HSE06 gives ordered In0.2Ga0.8As0.4Sb0.6 (Cm, No. 8) a calculated maximum gap around the Fermi energy of 0.415 eV and a calculated E_gap (HOMO-LUMO) of 0.415 eV. PBEsol gives a selenium-for-aluminum substitution (Se_Al) in Sr2AlNbO6 (Fm-3m, No. 225) (substitution level 1/4) a calculated maximum gap around the Fermi energy of 2.407 eV and a calculated E_gap (HOMO-LUMO) of 0.000 eV. DD-r2SCANH gives a dysprosium-for-lutetium substitution (Dy_Lu) in scheelite-type LuVO4 (I41/a, No. 88) (substitution level 1/4) (remark: doubtful) a calculated maximum gap around the Fermi energy of 4.686 eV and a calculated E_gap (HOMO-LUMO) of 4.686 eV. Experimentally, undoped LuVO4 (I41/amd) has a band gap of 3.76 eV (optical absorption). PBEsol gives ordered ZnS0.375Se0.625 (R3m, No. 160) a calculated maximum gap around the Fermi energy of 1.317 eV and a calculated E_gap (HOMO-LUMO) of 1.317 eV. HSE06 gives a neutral O interstitial in NaN3 (R-3m) (32-atom cell) a calculated maximum gap around the Fermi energy of 2.634 eV, a calculated E_gap (HOMO-LUMO) of 2.634 eV, a net magnetic moment of the simulation cell (spin only) of 2 Bohr magnetons and a maximum local spin moment of 0.576 Bohr magnetons. r2SCAN0 predicts that MgCdZn5O7 (R3m) has a calculated maximum gap around the Fermi energy of 2.958 eV and a calculated E_gap (HOMO-LUMO) of 2.958 eV. WC gives CsTlZn2Sb2 (P-3m1) a calculated maximum gap around the Fermi energy of 0.410 eV and a calculated E_gap (HOMO-LUMO) of 0.410 eV. GW (G0W0@r2SCAN) gives an yttrium-for-scandium substitution (Y_Sc) in K3ScCl6 (R-3, No. 148) (substitution level 1/4) a calculated maximum gap around the Fermi energy of 8.021 eV and a calculated E_gap (HOMO-LUMO) of 8.021 eV. HSE06+D3(BJ) predicts that Hf4SnS3Se7 (P3m1, No. 156) has a calculated maximum gap around the Fermi energy of 0.961 eV and a calculated E_gap (HOMO-LUMO) of 0.961 eV. HSE06 predicts that a lithium-for-mercury substitution (Li_Hg) (site 1 of 2) in Hg2ZnTe3 (P3m1, No. 156) (substitution level 1/8) has a calculated maximum gap around the Fermi energy of 0.788 eV and a calculated E_gap (HOMO-LUMO) of 0.000 eV. MGGAC gives a hydrogen-for-oxygen substitution (H_O) in pyrite-type SnO2 (Pa-3, No. 205) (substitution level 1/16) a calculated maximum gap around the Fermi energy of 2.709 eV and a calculated E_gap (HOMO-LUMO) of 0.000 eV. When undoped SnO2 (P42/mnm) is measured, the band gap is 3.6 eV (bulk). RS-DDH gives neutral antimony on the arsenic site (Sb_As) (site 4 of 5) in ordered AlP0.125As0.625Sb0.25 (Pm, No. 6) (cell size N_atoms = 48) a calculated maximum gap around the Fermi energy of 1.514 eV and a calculated E_gap (HOMO-LUMO) of 1.514 eV. HSE06 gives Na2GaI3 (C2/m, No. 12) a calculated maximum gap around the Fermi energy of 3.300 eV and a calculated E_gap (HOMO-LUMO) of 3.300 eV. r2SCAN gives GeS2 (Pc) a calculated maximum gap around the Fermi energy of 2.820 eV and a calculated E_gap (HOMO-LUMO) of 2.820 eV. As measured, GeS2 (amorphous) has an optical gap of 3.2 eV (298 K, approximate). SCAN+rVV10 predicts that a neutral oxygen-site vacancy (V_O) (5-fold site) in Sr2ScSbO6 (C2/m, No. 12) (cell size N_atoms = 30) has a calculated maximum gap around the Fermi energy of 3.105 eV and a calculated E_gap (HOMO-LUMO) of 3.105 eV. DD-RSH-CAM predicts that BaBiBS4 (P-1, No. 2) has a calculated maximum gap around the Fermi energy of 3.364 eV and a calculated E_gap (HOMO-LUMO) of 3.364 eV. As measured, BaBiBS4 (C2/m) has a band gap of 2.34 eV (experimental value quoted from Geng et al.).